compound	symmetry	case	functional	result	measured
MnP-type PdGe	Pnma	ε_[001] = -2.25%, uniaxial	PET-OMAD-S (machine-learned potential)	cell volume per atom 15.7 Å³ per atom	unstrained PdGe (Pnma): volume = 15.75 Å³/atom (diffraction)
BiSrS₂F	P4/nmm	-	PBE+D3(BJ)	E_f -1.92 eV per atom	-